DFT results

PET-OMat-S (machine-learned potential) predicts that In4Cu3 in #139 (-1.5% (100) biaxial strain) has a volume per atom of 20 Å³ per atom. PBE gives Ge2Si3O10 in #5 a volume per atom of 22 Å³ per atom. r2SCAN gives SnAu2Ag in #25 (+1.2% strain applied along the [010] axis) a density of states N(E) averaged over approximately EF ± 0.2 eV of 0.278 states/eV per atom. HSE03 predicts that GaInCu2Se4 in #82 has a calculated minimum direct band gap of 0.877 eV. MACE-MPA-0 (machine-learned potential) gives ZrTiCu2 in Cm (-0.5% uniaxial strain along [001]) a volume per atom of 16 Å³ per atom. SevenNet-0 (machine-learned potential) gives rock-salt CrN in Fm-3m (-2% uniaxial strain along [111]) (remark: not the ground state) a volume per atom of 9 Å³ per atom. Experimentally, unstrained CrN (Fm-3m) has a volume of 8.92 Å³/atom (diffraction). r2SCAN predicts that HfWO4 in Pc (+6.75% shear strain between [001] and [010]) (remark: doubtful: the average over energy may be far from the value at the Fermi level itself, and can even change the other way) has a density of states N(E) averaged over approximately EF ± 0.4 eV of 0.318 states/eV per atom. PBE gives HfGeO4 (hafnium germanate) in #65 a reciprocal of the direction-averaged inverse hole effective mass of 1.758 m_0, a Voigt–Reuss–Hill shear modulus of 110.2 GPa, an E_Hill of 280.6 GPa, a νH of 0.273 and a longitudinal sound speed in the polycrystalline material of 6.735 km/s. PBEsol gives TiSn3S4Se4 in C2/m (+3% biaxial strain in the (010) plane) a density of states N(E) averaged over approximately EF ± 0.4 eV of 0.316 states/eV per atom, a strain energy Es of 8.951 meV per atom and a mean in-plane stress σ∥ (positive = tensile) of 1.936 GPa. r²SCAN+rVV10 gives 2H-molybdenum ditelluride (pressurized to 1.5 GPa) a calculated band gap of 0.8 eV. As measured, MoTe2 (P63/mmc) at ambient pressure has a band gap of 1.0 eV (indirect, bulk). SevenNet-0 (machine-learned potential) gives Li2TaNbO6 in R3 an E_f of -2.6 eV per atom. GFN1-xTB (tight binding) gives Ga4N3As in #25 (+0.75% shear deformation between [010] and [100]) a strain energy Es of 0.080 meV per atom and a shear stress τ of 0.229 GPa. PBEsol predicts that CaWO4 (calcium tungstate) in #88 has a volume per atom of 13 Å³ per atom. Measurements on it find a volume of 13.04 Å³/atom (298 K, diffraction). PBEsol gives α-cristobalite SiO2 in P41212 (-1.2% uniaxial strain along [100]) a calculated minimum direct band gap of 5.573 eV. In experiments on unstrained SiO2 (P42/mnm), the optical gap is 8.75 eV (single crystal, 290 K, optical absorption threshold). AM05 predicts that Zr2Hf2C3N in #160 (+1% strain applied along the [0001] axis) has a density of states N(E) averaged over approximately EF ± 0.2 eV of 0.165 states/eV per atom. r2SCAN gives Ta2Zn4O9 in #165 a volume per atom of 11 Å³ per atom.